First-principles data

| Compound | Space group | measured | Functional | Remark | ΔHf [eV/atom] |
|---|---|---|---|---|---|
| ZrTe2 | R-3m | ZrTe2 (P-3m1): formation enthalpy -294.1 kJ/mol, or -1.016 eV/atom (powder, 298.15 K, fluorine combustion calorimetry) | HSE06+D3(BJ) | doubtful: it includes the strain energy of another functional's geometry | -0.99 |